Simulation summary

At the HSE level, La5Pt2O12 (C2/m, monoclinic) shows a calculated minimum vertical gap between the valence and conduction bands of 0.66 eV.
At the HSE level, GePN3 (P21, monoclinic) shows a calculated minimum vertical gap between the valence and conduction bands of 5.52 eV and a calculated electronic band gap E_g with SOC included of 5.49 eV.
At the r²SCAN level, Li2CaSnS4 (I-42m, tetragonal) shows a calculated minimum vertical gap between the valence and conduction bands of 2.97 eV and a calculated electronic band gap E_g with SOC included of 2.96 eV.
According to HSE, BaYCuSe3 (P21/m) has a calculated minimum vertical gap between the valence and conduction bands of 1.48 eV and a calculated electronic band gap E_g with SOC included of 1.47 eV.
At the HSE level, C11H9ClO4 (P21, monoclinic) shows a calculated minimum vertical gap between the valence and conduction bands of 2.93 eV and a calculated electronic band gap E_g with SOC included of 2.93 eV.
At the HSE level, hexagonal CsCdCl3 (P63/mmc) shows a calculated minimum vertical gap between the valence and conduction bands of 4.00 eV and a calculated electronic band gap E_g with SOC included of 3.97 eV. Experimentally, it has an optical gap of 4.75 eV (optical absorption).
At the HSE level, MnFeAlS4 (P4122, tetragonal) shows a calculated minimum vertical gap between the valence and conduction bands of 1.13 eV.
According to HSE, Cs2Au2P2S6 (C2/m) has a calculated minimum vertical gap between the valence and conduction bands of 2.72 eV, a calculated electronic band gap E_g with SOC included of 2.66 eV and a calculated lowest direct bandgap including spin-orbit interaction of 2.66 eV.
At the HSE level, Rb2Zn2SbAs (P-6m2, hexagonal) shows a calculated minimum vertical gap between the valence and conduction bands of 0.33 eV, a calculated electronic band gap E_g with SOC included of 0.14 eV and a calculated lowest direct bandgap including spin-orbit interaction of 0.14 eV.
At the HSE level, C9H11MnN9O2 (C2/c, monoclinic) shows a calculated minimum vertical gap between the valence and conduction bands of 2.95 eV.
At the HSE level, Na2GaBS4 (I-4, tetragonal) shows a calculated minimum vertical gap between the valence and conduction bands of 4.29 eV and a calculated electronic band gap E_g with SOC included of 4.29 eV.
At the HSE level, Li2BiPuO6 (R-3, rhombohedral) shows a calculated minimum vertical gap between the valence and conduction bands of 2.11 eV.
According to HSE, PaCCl (C2/m, monoclinic) has a calculated minimum vertical gap between the valence and conduction bands of 0.79 eV.
According to HSE, Sr4PI5 (C2/m) has a calculated minimum vertical gap between the valence and conduction bands of 2.79 eV, a calculated electronic band gap E_g with SOC included of 2.74 eV and a calculated lowest direct bandgap including spin-orbit interaction of 2.77 eV.
According to r2SCAN+rVV10, GeBr4 (P21/c, monoclinic) has a calculated minimum vertical gap between the valence and conduction bands of 3.41 eV.
According to HSE, Cs2KCoF6 (Immm) has a calculated minimum vertical gap between the valence and conduction bands of 4.16 eV.